| Compound | Space group | Theory | Remark | Result | observed |
|---|---|---|---|---|---|
| Ca6TeS5 | C2/m | HSE06 | - | lattice thermal conductivity along the a axis at 300 K from the Boltzmann transport equation with HSE06 4.57 W m-1 K-1; b-axis lattice thermal conductivity at 300 K (HSE06, phonon BTE) 4.40 W m-1 K-1; c-axis lattice thermal conductivity at 300 K from the Boltzmann transport equation with HSE06 5.05 W m-1 K-1; phonon mean free path at 50% cumulative lattice thermal conductivity at 300 K (BTE, HSE06) 43.2 nm; directionally averaged lattice thermal conductivity κL of the isotopically pure crystal at 300 K from the HSE06 phonon BTE 4.70 W m-1 K-1; relative weight of the four-phonon channel in the scattering of phonons that carry heat, from HSE06-based Boltzmann transport at 300 K 8.4 % | - |
| chalcopyrite-type ZnGeP₂ | - | HSE06 | - | lattice thermal conductivity along the a axis at 300 K from the Boltzmann transport equation with HSE06 40.05 W m-1 K-1; b-axis lattice thermal conductivity at 300 K (HSE06, phonon BTE) 40.05 W m-1 K-1; c-axis lattice thermal conductivity at 300 K from the Boltzmann transport equation with HSE06 42.04 W m-1 K-1; phonon mean free path at 50% cumulative lattice thermal conductivity at 300 K (BTE, HSE06) 518.7 nm; directionally averaged lattice thermal conductivity κL of the isotopically pure crystal at 300 K from the HSE06 phonon BTE 43.78 W m-1 K-1; relative weight of the four-phonon channel in the scattering of phonons that carry heat, from HSE06-based Boltzmann transport at 300 K 8.6 % | thermal conductivity = 35 W/(m K) (single crystal, in the basal plane), thermal conductivity = 36 W/(m K) (along c, 300 K) |
| Cu₂InSe₃ | Cc | HSE06 | without scattering by electrons; metallic, and in good metals electrons carry most of the heat; the lattice part leaves out scattering by electrons, so may be too high | lattice thermal conductivity along the a axis at 300 K from the Boltzmann transport equation with HSE06 6.24 W m-1 K-1; b-axis lattice thermal conductivity at 300 K (HSE06, phonon BTE) 5.81 W m-1 K-1; c-axis lattice thermal conductivity at 300 K from the Boltzmann transport equation with HSE06 6.29 W m-1 K-1; directionally averaged lattice thermal conductivity κL of the isotopically pure crystal at 300 K from the HSE06 phonon BTE 6.13 W m-1 K-1; maximum directional lattice thermal conductivity κ_lat at T = 300 K (BTE with HSE06 force constants) 6.35 W m-1 K-1 | - |
| Li₂BaMg(PO₄)₂ | P3̄ | HSE06 | - | lattice thermal conductivity along the a axis at 300 K from the Boltzmann transport equation with HSE06 2.73 W m-1 K-1; b-axis lattice thermal conductivity at 300 K (HSE06, phonon BTE) 2.73 W m-1 K-1; c-axis lattice thermal conductivity at 300 K from the Boltzmann transport equation with HSE06 1.73 W m-1 K-1; phonon mean free path at 50% cumulative lattice thermal conductivity at 300 K (BTE, HSE06) 25.8 nm; directionally averaged lattice thermal conductivity κL of the isotopically pure crystal at 300 K from the HSE06 phonon BTE 2.42 W m-1 K-1; relative weight of the four-phonon channel in the scattering of phonons that carry heat, from HSE06-based Boltzmann transport at 300 K 10.9 % | - |
| MgSb₂O₆ | P4₂/mnm | HSE06 | - | lattice thermal conductivity along the a axis at 300 K from the Boltzmann transport equation with HSE06 26.97 W m-1 K-1; b-axis lattice thermal conductivity at 300 K (HSE06, phonon BTE) 26.97 W m-1 K-1; c-axis lattice thermal conductivity at 300 K from the Boltzmann transport equation with HSE06 32.08 W m-1 K-1; phonon mean free path at 50% cumulative lattice thermal conductivity at 300 K (BTE, HSE06) 104.4 nm; directionally averaged lattice thermal conductivity κL of the isotopically pure crystal at 300 K from the HSE06 phonon BTE 29.15 W m-1 K-1; relative weight of the four-phonon channel in the scattering of phonons that carry heat, from HSE06-based Boltzmann transport at 300 K 2.5 % | - |
| La₃AlO₆ | Cmc2₁ | HSE06 | - | lattice thermal conductivity along the a axis at 300 K from the Boltzmann transport equation with HSE06 2.54 W m-1 K-1; b-axis lattice thermal conductivity at 300 K (HSE06, phonon BTE) 1.87 W m-1 K-1; c-axis lattice thermal conductivity at 300 K from the Boltzmann transport equation with HSE06 3.77 W m-1 K-1; phonon mean free path at 50% cumulative lattice thermal conductivity at 300 K (BTE, HSE06) 31.6 nm; directionally averaged lattice thermal conductivity κL of the isotopically pure crystal at 300 K from the HSE06 phonon BTE 2.73 W m-1 K-1; relative weight of the four-phonon channel in the scattering of phonons that carry heat, from HSE06-based Boltzmann transport at 300 K 7.6 % | - |
| BaRh2Si9 | C2/c | HSE06 | k-mesh untested | lattice thermal conductivity along the a axis at 300 K from the Boltzmann transport equation with HSE06 6.72 W m-1 K-1; b-axis lattice thermal conductivity at 300 K (HSE06, phonon BTE) 4.03 W m-1 K-1; c-axis lattice thermal conductivity at 300 K from the Boltzmann transport equation with HSE06 7.35 W m-1 K-1; directionally averaged lattice thermal conductivity κL of the isotopically pure crystal at 300 K from the HSE06 phonon BTE 6.08 W m-1 K-1; maximum directional lattice thermal conductivity κ_lat at T = 300 K (BTE with HSE06 force constants) 7.46 W m-1 K-1 | - |
| AgSe₆Br₂ | P1̄ | HSE06+D3 | without scattering by spins, k-mesh untested | lattice thermal conductivity along the a axis at 300 K from the Boltzmann transport equation with HSE06 0.67 W m-1 K-1; b-axis lattice thermal conductivity at 300 K (HSE06, phonon BTE) 0.80 W m-1 K-1; c-axis lattice thermal conductivity at 300 K from the Boltzmann transport equation with HSE06 0.89 W m-1 K-1; maximum directional lattice thermal conductivity κ_lat at T = 300 K (BTE with HSE06 force constants) 1.25 W m-1 K-1; directionally averaged lattice thermal conductivity κL of the isotopically pure crystal at 300 K from the HSE06 phonon BTE 0.86 W m-1 K-1 | - |
| Y3GaO6 | Cmc21 | HSE06 | - | lattice thermal conductivity along the a axis at 300 K from the Boltzmann transport equation with HSE06 4.64 W m-1 K-1; b-axis lattice thermal conductivity at 300 K (HSE06, phonon BTE) 3.50 W m-1 K-1; c-axis lattice thermal conductivity at 300 K from the Boltzmann transport equation with HSE06 6.22 W m-1 K-1; phonon mean free path at 50% cumulative lattice thermal conductivity at 300 K (BTE, HSE06) 36.6 nm; directionally averaged lattice thermal conductivity κL of the isotopically pure crystal at 300 K from the HSE06 phonon BTE 4.79 W m-1 K-1; relative weight of the four-phonon channel in the scattering of phonons that carry heat, from HSE06-based Boltzmann transport at 300 K 5.8 % | - |
| CaCu2O2 | Pnma | HSE06 | - | lattice thermal conductivity along the a axis at 300 K from the Boltzmann transport equation with HSE06 3.53 W m-1 K-1; b-axis lattice thermal conductivity at 300 K (HSE06, phonon BTE) 3.70 W m-1 K-1; c-axis lattice thermal conductivity at 300 K from the Boltzmann transport equation with HSE06 3.70 W m-1 K-1; phonon mean free path at 50% cumulative lattice thermal conductivity at 300 K (BTE, HSE06) 25.5 nm; directionally averaged lattice thermal conductivity κL of the isotopically pure crystal at 300 K from the HSE06 phonon BTE 3.68 W m-1 K-1; relative weight of the four-phonon channel in the scattering of phonons that carry heat, from HSE06-based Boltzmann transport at 300 K 14.4 % | - |
| ilmenite-type MgMnO₃ | - | HSE06 | without scattering by spins | lattice thermal conductivity along the a axis at 300 K from the Boltzmann transport equation with HSE06 23.51 W m-1 K-1; b-axis lattice thermal conductivity at 300 K (HSE06, phonon BTE) 23.51 W m-1 K-1; c-axis lattice thermal conductivity at 300 K from the Boltzmann transport equation with HSE06 16.74 W m-1 K-1; directionally averaged lattice thermal conductivity κL of the isotopically pure crystal at 300 K from the HSE06 phonon BTE 21.53 W m-1 K-1; maximum directional lattice thermal conductivity κ_lat at T = 300 K (BTE with HSE06 force constants) 23.51 W m-1 K-1 | - |
| Lu2(CN2)3 | R-3c | HSE06 | - | lattice thermal conductivity along the a axis at 300 K from the Boltzmann transport equation with HSE06 3.34 W m-1 K-1; b-axis lattice thermal conductivity at 300 K (HSE06, phonon BTE) 3.34 W m-1 K-1; c-axis lattice thermal conductivity at 300 K from the Boltzmann transport equation with HSE06 5.53 W m-1 K-1; phonon mean free path at 50% cumulative lattice thermal conductivity at 300 K (BTE, HSE06) 28.3 nm; directionally averaged lattice thermal conductivity κL of the isotopically pure crystal at 300 K from the HSE06 phonon BTE 4.07 W m-1 K-1; relative weight of the four-phonon channel in the scattering of phonons that carry heat, from HSE06-based Boltzmann transport at 300 K 35.3 % | - |
| Pb₃GeO₅ | P2₁ | HSE06 | - | lattice thermal conductivity along the a axis at 300 K from the Boltzmann transport equation with HSE06 0.68 W m-1 K-1; b-axis lattice thermal conductivity at 300 K (HSE06, phonon BTE) 0.66 W m-1 K-1; c-axis lattice thermal conductivity at 300 K from the Boltzmann transport equation with HSE06 0.86 W m-1 K-1; phonon mean free path at 50% cumulative lattice thermal conductivity at 300 K (BTE, HSE06) 6.3 nm; directionally averaged lattice thermal conductivity κL of the isotopically pure crystal at 300 K from the HSE06 phonon BTE 0.74 W m-1 K-1; relative weight of the four-phonon channel in the scattering of phonons that carry heat, from HSE06-based Boltzmann transport at 300 K 22.6 % | - |
| Sc₆TeO₁₂ | R3̄ | HSE06 | - | lattice thermal conductivity along the a axis at 300 K from the Boltzmann transport equation with HSE06 7.07 W m-1 K-1; b-axis lattice thermal conductivity at 300 K (HSE06, phonon BTE) 7.07 W m-1 K-1; c-axis lattice thermal conductivity at 300 K from the Boltzmann transport equation with HSE06 9.61 W m-1 K-1; phonon mean free path at 50% cumulative lattice thermal conductivity at 300 K (BTE, HSE06) 57.3 nm; directionally averaged lattice thermal conductivity κL of the isotopically pure crystal at 300 K from the HSE06 phonon BTE 7.93 W m-1 K-1; relative weight of the four-phonon channel in the scattering of phonons that carry heat, from HSE06-based Boltzmann transport at 300 K 13.3 % | - |
| La₂OS₂ | P2₁/c | HSE06 | - | lattice thermal conductivity along the a axis at 300 K from the Boltzmann transport equation with HSE06 2.83 W m-1 K-1; b-axis lattice thermal conductivity at 300 K (HSE06, phonon BTE) 3.54 W m-1 K-1; c-axis lattice thermal conductivity at 300 K from the Boltzmann transport equation with HSE06 3.25 W m-1 K-1; phonon mean free path at 50% cumulative lattice thermal conductivity at 300 K (BTE, HSE06) 40.5 nm; directionally averaged lattice thermal conductivity κL of the isotopically pure crystal at 300 K from the HSE06 phonon BTE 3.19 W m-1 K-1; relative weight of the four-phonon channel in the scattering of phonons that carry heat, from HSE06-based Boltzmann transport at 300 K 3.3 % | - |
| SrCu2GeS4 | P3221 | HSE06 | - | lattice thermal conductivity along the a axis at 300 K from the Boltzmann transport equation with HSE06 1.38 W m-1 K-1; b-axis lattice thermal conductivity at 300 K (HSE06, phonon BTE) 1.38 W m-1 K-1; c-axis lattice thermal conductivity at 300 K from the Boltzmann transport equation with HSE06 1.22 W m-1 K-1; phonon mean free path at 50% cumulative lattice thermal conductivity at 300 K (BTE, HSE06) 31.5 nm; directionally averaged lattice thermal conductivity κL of the isotopically pure crystal at 300 K from the HSE06 phonon BTE 1.33 W m-1 K-1; relative weight of the four-phonon channel in the scattering of phonons that carry heat, from HSE06-based Boltzmann transport at 300 K 8.7 % | - |
| orthorhombic LaBO₃ | - | HSE06 | - | lattice thermal conductivity along the a axis at 300 K from the Boltzmann transport equation with HSE06 3.22 W m-1 K-1; b-axis lattice thermal conductivity at 300 K (HSE06, phonon BTE) 3.14 W m-1 K-1; c-axis lattice thermal conductivity at 300 K from the Boltzmann transport equation with HSE06 3.14 W m-1 K-1; phonon mean free path at 50% cumulative lattice thermal conductivity at 300 K (BTE, HSE06) 15.0 nm; directionally averaged lattice thermal conductivity κL of the isotopically pure crystal at 300 K from the HSE06 phonon BTE 3.49 W m-1 K-1; relative weight of the four-phonon channel in the scattering of phonons that carry heat, from HSE06-based Boltzmann transport at 300 K 8.1 % | - |
| γ-Ni₂SiO₄ | - | HSE06 | without scattering by spins | lattice thermal conductivity along the a axis at 300 K from the Boltzmann transport equation with HSE06 26.12 W m-1 K-1; b-axis lattice thermal conductivity at 300 K (HSE06, phonon BTE) 26.12 W m-1 K-1; c-axis lattice thermal conductivity at 300 K from the Boltzmann transport equation with HSE06 26.12 W m-1 K-1; directionally averaged lattice thermal conductivity κL of the isotopically pure crystal at 300 K from the HSE06 phonon BTE 26.76 W m-1 K-1; maximum directional lattice thermal conductivity κ_lat at T = 300 K (BTE with HSE06 force constants) 26.12 W m-1 K-1 | - |
| wurtzite AlN | P63mc | HSE06 | - | lattice thermal conductivity along the a axis at 300 K from the Boltzmann transport equation with HSE06 351.21 W m-1 K-1; b-axis lattice thermal conductivity at 300 K (HSE06, phonon BTE) 351.21 W m-1 K-1; c-axis lattice thermal conductivity at 300 K from the Boltzmann transport equation with HSE06 314.69 W m-1 K-1; phonon mean free path at 50% cumulative lattice thermal conductivity at 300 K (BTE, HSE06) 275.5 nm; directionally averaged lattice thermal conductivity κL of the isotopically pure crystal at 300 K from the HSE06 phonon BTE 339.36 W m-1 K-1; relative weight of the four-phonon channel in the scattering of phonons that carry heat, from HSE06-based Boltzmann transport at 300 K 2.1 % | thermal conductivity = 285 W/(m K) (300 K), thermal conductivity = 170 W/(m K) (packaging material) |
| V(PO₄)F | C2/c | HSE06 | without scattering by spins | lattice thermal conductivity along the a axis at 300 K from the Boltzmann transport equation with HSE06 12.35 W m-1 K-1; b-axis lattice thermal conductivity at 300 K (HSE06, phonon BTE) 5.29 W m-1 K-1; c-axis lattice thermal conductivity at 300 K from the Boltzmann transport equation with HSE06 10.65 W m-1 K-1; directionally averaged lattice thermal conductivity κL of the isotopically pure crystal at 300 K from the HSE06 phonon BTE 9.02 W m-1 K-1; maximum directional lattice thermal conductivity κ_lat at T = 300 K (BTE with HSE06 force constants) 12.51 W m-1 K-1 | - |
| ZnGaAsS | R3m | HSE06 | - | lattice thermal conductivity along the a axis at 300 K from the Boltzmann transport equation with HSE06 20.16 W m-1 K-1; b-axis lattice thermal conductivity at 300 K (HSE06, phonon BTE) 20.16 W m-1 K-1; c-axis lattice thermal conductivity at 300 K from the Boltzmann transport equation with HSE06 19.70 W m-1 K-1; phonon mean free path at 50% cumulative lattice thermal conductivity at 300 K (BTE, HSE06) 204.4 nm; directionally averaged lattice thermal conductivity κL of the isotopically pure crystal at 300 K from the HSE06 phonon BTE 20.56 W m-1 K-1; relative weight of the four-phonon channel in the scattering of phonons that carry heat, from HSE06-based Boltzmann transport at 300 K 9.5 % | - |
| WMo₂O₆ | P4₂/mnm | HSE06 | without scattering by spins | lattice thermal conductivity along the a axis at 300 K from the Boltzmann transport equation with HSE06 8.69 W m-1 K-1; b-axis lattice thermal conductivity at 300 K (HSE06, phonon BTE) 8.69 W m-1 K-1; c-axis lattice thermal conductivity at 300 K from the Boltzmann transport equation with HSE06 5.96 W m-1 K-1; directionally averaged lattice thermal conductivity κL of the isotopically pure crystal at 300 K from the HSE06 phonon BTE 7.88 W m-1 K-1; maximum directional lattice thermal conductivity κ_lat at T = 300 K (BTE with HSE06 force constants) 8.69 W m-1 K-1 | - |
| In₂O₃ | Pbcn | HSE06 | - | lattice thermal conductivity along the a axis at 300 K from the Boltzmann transport equation with HSE06 10.82 W m-1 K-1; b-axis lattice thermal conductivity at 300 K (HSE06, phonon BTE) 10.87 W m-1 K-1; c-axis lattice thermal conductivity at 300 K from the Boltzmann transport equation with HSE06 10.89 W m-1 K-1; phonon mean free path at 50% cumulative lattice thermal conductivity at 300 K (BTE, HSE06) 81.3 nm; directionally averaged lattice thermal conductivity κL of the isotopically pure crystal at 300 K from the HSE06 phonon BTE 10.88 W m-1 K-1; relative weight of the four-phonon channel in the scattering of phonons that carry heat, from HSE06-based Boltzmann transport at 300 K 4.0 % | In2O3 (Ia-3): thermal conductivity = 13.1 W/(m K) (300 K); In2O3 (cubic, Ia-3): thermal conductivity = 13.09 W/(m K) (single crystal, 298 K) |
| Zr₃Al₃N | Fd3̄m | HSE06 | without scattering by electrons; metallic, and in good metals electrons carry most of the heat; the lattice part leaves out scattering by electrons, so may be too high | lattice thermal conductivity along the a axis at 300 K from the Boltzmann transport equation with HSE06 8.83 W m-1 K-1; b-axis lattice thermal conductivity at 300 K (HSE06, phonon BTE) 8.83 W m-1 K-1; c-axis lattice thermal conductivity at 300 K from the Boltzmann transport equation with HSE06 8.83 W m-1 K-1; directionally averaged lattice thermal conductivity κL of the isotopically pure crystal at 300 K from the HSE06 phonon BTE 9.22 W m-1 K-1; maximum directional lattice thermal conductivity κ_lat at T = 300 K (BTE with HSE06 force constants) 8.83 W m-1 K-1 | - |